First-principles data

Compound; Space group; expt.; Theory; Result
P2 Ru3 Y1; P6/mmm, #191; -; r2SCAN; mean atomic volume 15.5 Å³ per atom
Cu3 O7 V1 W1; R3m, #160; -; PBE; E_f -1.49 eV atom⁻¹
LiLaMg2; Fm-3m; -; r2SCAN; magnetization M 0.00 μ_B/atom
KAuS2; Pmmm; -; PBEsol; E_f -0.57 eV atom⁻¹
rubidium fluoride; I41md, #109; "RbF (Fm-3m): cohesive energy 3.68 eV per atom; RbF (rock-salt, Fm-3m): density 3.74 g/cm³"; r2SCAN+rVV10; "ρ_calc 4.08 g/cm³; energy above the lowest-energy combination of other phases 51 meV atom⁻¹; crystal binding energy relative to isolated atoms 3.72 eV atom⁻¹"
Fe1 K1 Li1 O5 P1; P21, #4; -; r2SCAN; mean atomic volume 14.2 Å³ per atom
potassium tetrachloropalladate(II); P4/mmm, #123; optical gap 1.83 eV (single crystal, 8 K, optical absorption); HSE06; calculated energy band gap 3.09 eV
Ce1 Ge3 Ni1; Cmmm, #65; -; r2SCAN; "ρ_calc 7.36 g/cm³; energy above the lowest-energy combination of other phases 18 meV atom⁻¹; crystal binding energy relative to isolated atoms 4.66 eV atom⁻¹; N(EF) 0.55 per eV per atom"
Cl9 Cs3 Fe2; P-3m1, #164; Cl9 Cs3 Fe2 (P63/mmc): volume 28.79 Å³/atom (diffraction); r2SCAN+U; mean atomic volume 28.7 Å³ per atom
ZnSc2Se4; Fd-3m; band gap 1.33 eV (powder, band-to-band photoluminescence peak); G₀W₀@r2SCAN; "lowest direct Eg^QP (G0W0 from r2SCAN) 1.54 eV; energy of the minimum direct gap above Eg in r²SCAN-based G₀W₀ 0.00 eV"
Cl3 Li2 Na1; P42/mnm, #136; -; r2SCAN; mean atomic volume 23.9 Å³ per atom
LaH(CN2); P21/m, #11; -; PBEsol; ρ_calc 4.70 g/cm³